Pb2MoO5 (C2/m), +1% uniaxial strain along [100] by HSE06@PBE → calculated band gap 3.87 eV [lab value: unstrained Pb2MoO5 (C2/m): band gap = 4.25 eV (single crystal, optical absorption edge)]
ordered W0.25Mo0.75S0.75Te1.25 (Pm, no. 6), under biaxial strain of +1.6% in the (001) plane by PBEsol → calculated band gap 0.46 eV
Pb2SiSe4 (P21/c, no. 14), uniaxial [001] strain of +3% by HSE06@PBE → calculated band gap 2.27 eV
rhombohedral aluminium fluoride, under biaxial strain of +3% in the (0001) plane by GW (G0W0 from PBEsol) → calculated band gap 12.25 eV [lab value: unstrained AlF3 (R-3c): band gap = 11.0 eV (approximate value)]
ordered Cd0.75Zn0.25S0.5Se0.5 (Pm, no. 6), uniaxial [010] strain of +0.75% by HSE06@PBE → calculated band gap 1.47 eV
HGaO2 (Pnnm, no. 58) by r2SCAN → calculated band gap 3.72 eV [lab value: HGaO2 (Pnma): band gap = 5.27 eV (film)]
VTi2CN2 (C2/m, no. 12), C2/m configuration by LDA (VWN) → calculated band gap 0.00 eV
Fe2PS5 (Imma, no. 74) by PBEsol → calculated band gap 0.00 eV
Mn2ScSbO6 (Fm-3m, no. 225) by r2SCAN (remark: not the ground state) → calculated band gap 1.11 eV
Al2Sc4YN7 (I4mm, no. 107), under biaxial strain of -0.8% in the (100) plane by PBE → calculated band gap 0.00 eV
MoW2NbSe8 (Imm2, no. 44), under biaxial strain of +2.25% in the (010) plane by GFN1-xTB (tight binding) → calculated band gap 0.00 eV
MnCo7 (P4/mmm), +1.2% biaxial strain in the (001) plane by PBEsol → calculated band gap 0.00 eV
SnGeSiN4 (Pm, no. 6), under biaxial strain of -3.6% in the (100) plane by PBEsol → calculated band gap 1.54 eV
AuYAg2Cl6 (Fm-3m, no. 225), using the K2YAuCl6 cell parameters by WC → calculated band gap 0.22 eV
ordered Ga0.5Al0.5As0.5Sb0.5 (P3m1, no. 156), under biaxial strain of -1% in the (0001) plane by PBEsol → calculated band gap 0.35 eV
Ti3SeS2 (Cm), +1.6% uniaxial strain along [100], other dimensions held by LDA → calculated band gap 0.00 eV